Computed values

crystal	space group	case	experimental value	method	calculated smallest direct gap [eV]
Ga2GeIn2O8	#12	-3% biaxial (001) strain at constant perpendicular cell length	-	HSE06@PBE	3.914
strontium calcium scandium oxide (SrCa2Sc4O9)	#155	-	-	GW (G0W0@PBE)	5.739
indium gallium sulfide (InGaS3)	#169	ε_[0001] = -3%, uniaxial	unstrained InGaS3 (P61): band gap 2.73 eV (imaging spectroscopic ellipsometry)	HSE12s	3.390
Ag2Se	Cmcm	-	Ag2Se (P212121): band gap 0.2 eV (polycrystal)	PBEsol	0.440
Mg2Zn5Se2Te5	R3m	on the lattice of Mg2Cd5Se2Te5	-	HSE06	1.281
4BS (O8Pb5S)	-	(001) biaxial strain, ε = -1%	-	HSE06	3.359
C7H3F2N	#11	-	-	HSE06+D3(BJ)	4.503
magnesium silver tin selenide (MgAg2SnSe4)	#121	+1.5% biaxial (110) strain at constant perpendicular cell length	-	r2SCAN	0.390